First-principles data

PBEsol+SOC gives FeSe (P63/mmc) a magnetization M of 1.04 μB/atom.

HSE gives AgGa₃AsPSe₂ (P1) a density of 5.179 g/cm³, a mean NN distance of 2.435 angstrom, a length of lattice vector a of 5.582 angstrom, a cell parameter along the b axis of 8.837 angstrom and a lattice constant c of 11.94 angstrom.

SevenNet-l3i5 (machine-learned potential) predicts that orthorhombic Cr₂B (biaxially strained by +2.4% in the (001) plane) has a total energy per atom referenced to zero strain of 17.31 meV/atom and a mean in-plane stress σ∥ (positive = tensile) of 11.79 GPa.

r²SCAN gives MnO (R3m) (remark: not the ground state) a mean atomic volume of 13.6 Å³ per atom. In the lab, MnO (Fm-3m) shows a volume of 10.99 Å³/atom (diffraction).

MACE-MPA-0 (machine-learned potential) gives Nb₄Mo₂Co₇ (R3m) an elastic stiffness c44 of 73.10 GPa, a Poisson's ratio (Voigt–Reuss–Hill average) of 0.327, a longitudinal wave speed cL in a polycrystal of 5.847 km s⁻¹, a transverse elastic wave velocity in the polycrystal of 2.966 km s⁻¹ and a Debye temperature from elastic wave velocities of 416.1 K.

TASK predicts that Ni₈N (Fm3̄m) (AFM, alternating (111) planes) has a N(E) within ~0.2 eV of EF of 1.198 states/eV per atom and a highest spin moment of any atom of 0.842 μ_B.

GGA-PBEsol predicts that Zn₂P₂O₇ (P2₁/c) has a me* of 0.42 m₀.

GAM gives Ru₈Co (I4/mmm) a magnetization M of 1.00 μB/atom.